γ-cuprous iodide (space group F-43m) / optB88-vdW / volume 27.9 Å³ per atom [expt.: volume = 29.08 Å³/atom (diffraction)]
CLi<sub>4</sub>O<sub>6</sub>V (space group C2) / r2SCAN+rVV10 / largest spin moment on one atom 0.709 μB
β-Ag2Te (space group P21/c) / DFT-LDA (remark: doubtful: it includes the strain energy of another functional's geometry) / formation energy 0.01 eV per atom [expt.: formation enthalpy = -36 kJ/mol (monoclinic, 298 K)]
AgNaS (space group Pnma) / DFT (PBE) / lowest optical phonon at the zone centre (negative if imaginary) 26.88 cm⁻¹